GeZrO4 (P-4m2) / DFT (PBE) / atomic volume 11.0 Å³ per atom [observed: GeZrO4 (I41/a): volume = 10.41 Å³/atom (diffraction)]